First-principles data

We ran DFT-r2SCAN on PtSi2 (space group Pnnm) and found that its lowest energy change on exchanging the positions of two dissimilar atoms is 2.17 eV.

When CuHgZn14 (space group P-6m2) (face: (0 0 1)) is calculated with r²SCAN+rVV10, the ⟨γ⟩_Wulff is 0.78 J/m2, the flatness of the Wulff polyhedron is 1.28, the elongation of the Wulff shape is 1, the formation energy at a particle size of 5 nm is 0.115 eV per atom and the relative area of the {0001} form in the equilibrium morphology is 39 %.

We ran r²SCAN+rVV10 on Pd2Ag4Sn (space group Cmmm) and found that its cell volume per atom is 16.7 Å^3/atom.

When double perovskite Sr2AlTaO6 is calculated with DFT-PBEsol, the cell volume per atom is 11.7 Å^3/atom.

When Sr5Tl3H (space group I4/mcm) is calculated with DFT-r2SCAN, the cell volume per atom is 33.9 Å^3/atom.

We ran PBEsol, for its lowest face on Sc7In2N7 (space group I4/mmm) and found that its surface energy γ is 0.21 J/m2 and its electron work function is 3.85 eV.

When RbNaTl2V2O7 (space group P3) is calculated with DFT-r2SCAN, the mass per unit volume is 5.45 g/cm^3, the energy relative to competing phases is 9 meV per atom and the cohesive energy per atom is 4.85 eV per atom.

We ran DFT-r2SCAN on ZnCr4TeS7 (space group R3m) and found that its mass per unit volume is 4.22 g/cm^3, its energy relative to competing phases is 119 meV per atom, its cohesive energy per atom is 3.81 eV per atom and its D(E_F) is 0.16 per eV per atom.

We ran r²SCANh on Sr5Ir2O9 (space group P321) and found that its formation energy is -2.28 eV per atom.

We ran r²SCAN+U on Sr7FeTa4V4O24 (space group P1) and found that its cell volume per atom is 12.5 Å^3/atom.

When Si19C20 (space group P31m) is calculated with DFT-r2SCAN, the shear modulus G is 205 GPa and the E is 474 GPa.

When a (111)-oriented surface of pyrochlore Lu2Sn2O7 is calculated with DFT-r2SCAN (remark: may be polar), the γ_surf is 1.56 J/m2.

We ran r²SCAN+rVV10 on Ti4WO11 (space group P21/m) and found that its bulk modulus is 126 GPa.

We ran DFT-r2SCAN on Ni6PdSi (space group P4/mmm) and found that its magnetic moment is 0.37 μB per atom.

We ran DFT-r2SCAN on a (001)-oriented surface of CsKNa2Li12Si4O16 (space group I4/m) (different surface termination) and found that its γ_surf is 2.75 J/m2.

When Zn16TcP7N24 (space group Pm) is calculated with r²SCANh (remark: the magnetic order is undecided), the maximum local magnetic moment is 0.88 μB and the saturation magnetization is 0.05 T.

We ran DFT-HSE06 on NaBaBi(BO3)2 (space group P-1) and found that its theoretical minimum direct band gap is 4.85 eV.

When CdGaAlSe4 (space group I-4) is calculated with G₀W₀@r²SCAN, the lowest direct r2SCAN+G0W0 bandgap is 3.13 eV and the smallest vertical gap minus band gap by single-shot GW on r2SCAN orbitals is 0.00 eV.

We ran r²SCAN+U+rVV10 on Tl22Cu8ScMoBr48 (space group P-1) and found that its cell volume per atom is 29.0 Å^3/atom.

When a (331)-oriented surface of LiPt2Al (space group Fm-3m) is calculated with DFT-r2SCAN, the work function is 4.21 eV.

We ran DFT-r2SCAN on LaIrSi (space group P213) and found that its cell volume per atom is 22.0 Å^3/atom. In experiments on LaIrSi (P213), the volume is 21.47 Å³/atom (diffraction).

When the (117) surface of Mg2Ti3Pt23 (space group Pmmm) (slab: large) is calculated with RPBE, the E_ad of H using RPBE is -0.53 eV, the adsorption energy of OH calculated with the RPBE functional is -0.56 eV and the RPBE adsorption energy of H relative to that of OH is 0.03 eV.

When Ga4C3 (space group R-3m) is calculated with DFT-r2SCAN, the magnetic moment is 0.00 μB per atom.

When SrNbCN (space group P4/nmm) is calculated with DFT-r2SCAN, the cell volume per atom is 16.1 Å^3/atom.

When Be4Si3C5 (space group I-4m2) is calculated with HSE06 with spin-orbit coupling, the theoretical band gap is 1.69 eV.

When a (100)-oriented surface of Pb2PdSn3O12 (space group Cmmm) is calculated with r²SCAN+rVV10, the γ_surf is 1.37 J/m2.

We ran DFT-r2SCAN on a (110)-oriented surface of η-carbide W3Ni3C (NM calculation) and found that its γ_surf is 2.92 J/m2.

We ran DFT-r2SCAN on a (0001)-oriented surface of BaTb2Rh3Ir3 (space group P-3m1) (different surface termination) and found that its γ_surf is 0.81 J/m2.

We ran DFT-r2SCAN on Sn4Os3O14 (space group Pmn21) and found that its mass per unit volume is 8.76 g/cm^3, its energy relative to competing phases is 14 meV per atom, its cohesive energy per atom is 5.18 eV per atom and its D(E_F) is 0.12 per eV per atom.

When a (110)-oriented surface of MgCd2BeTe4 (space group I-4) is calculated with DFT-PBEsol, the γ_surf is 0.33 J/m2.

When Zr4W3Mo3Re2 (space group R-3m) is calculated with DFT-r2SCAN, the bulk modulus is 224 GPa.

We ran r²SCAN+rVV10 on WB2S4 (space group P3m1) and found that its magnetic moment is 0.00 μB per atom.